gahnite (ZnAl$_2$O$_4$) by LDA → volume 9.2 Å³/atom; vs experiment: volume = 9.46 Å³/atom (diffraction)
TaWSe4 [P-6m2] by PBE+D3(BJ) → volume 20.5 Å³/atom
Fe$_2$CoPdNi$_4$ [Pmmm], -2.25% [010] uniaxial strain by PBEsol → volume 11.1 Å³/atom
PbSrTi$_2$O$_6$ [P4mm], -1.5% [110] uniaxial strain by WC → volume 12.0 Å³/atom